Formula  Space group  Case  Theory  Remark  net magnetic moment μ [Bohr magnetons per atom]  experimental value
Ni3Au  R-3m  +2.25% shear strain between [1-100] and [11-20]  DFT-LDA  -  0.43  unstrained Ni0.75Au0.25 (alloy, Fm-3m): saturation moment per atom 0.32 μB (quenched solid solution, from saturation magnetisation extrapolated to 0 K)
MnGaS2I  P2/m  -  DFT (PBEsol)  -  0.00  -
Mn2YBaO5  #123  +2.4% uniaxial strain along [001]  DFT (PBEsol)  not the ground state  0.90  unstrained Mn2YBaO5 (P4/nmm): saturation moment per atom 0.1056 μB (powder, magnetization)
Cr3CdO7  #148  -  r2SCAN meta-GGA  -  0.55  -
MnH2O2  #164  on the lattice of MgH2O2  DFT-LDA  -  1.00  -
RuNi2CoSi4  #6  at 6 GPa  DFT-LDA  -  0.02  -
manganese aluminum  #221  +3% shear strain between [110] and [001]  DFT-LDA  -  0.89  -
PtVS4  #10  at 2 GPa  DFT-LDA  -  0.18  -
PdPtFe2  #65  -  r2SCAN meta-GGA  -  1.73  -
Mn3SnLi2O8  #9  -  PBE+U  -  0.00  -
full-Heusler MnCo2Si  -  -  DFT (PBEsol)  -  1.25  saturation moment per atom 1.27 μB (ground state)
VHfO4  #7  -  RPBE  -  0.17  -
FeCu2SSe2  #156  -  DFT (PBEsol)  -  0.30  -
B2 MnNi  #221  -4.5% uniaxial strain along [111]  DFT-LDA  -  2.14  -
NiMnCoFe  #47  -1% uniaxial strain along [100]  revTPSS  -  1.15  unstrained NiMnCoFe (fcc, Fm-3m): saturation moment per atom 0.19 μB (as-cast, not at 0 K)
AuMn  #221  on the lattice of MnHg  r2SCAN meta-GGA  -  0.00  -
VBaO2S  #25  +2.25% uniaxial strain along [010], other dimensions held  DFT (PBEsol)  -  0.17  -
CoMgO2  #166  at 8 GPa  DFT (PBEsol)  -  0.75  -
nickel  #225  -0.75% uniaxial strain along [110]  r2SCAN meta-GGA  -  0.70  unstrained Ni (Fm-3m): saturation moment per atom 0.606 μB (at absolute zero)
MnHgF5  #14  -  PBE+U  -  0.57  -
RuCrO3  #161  -  SCAN  not the ground state  0.00  -
Hf2TiVN4  P2/m  -  HSEsol  -  0.04  -
Mn2SSe  #99  -  r2SCAN meta-GGA  -  0.00  -
NiCoFe2  #187  -  DFT (PBEsol)  -  1.57  -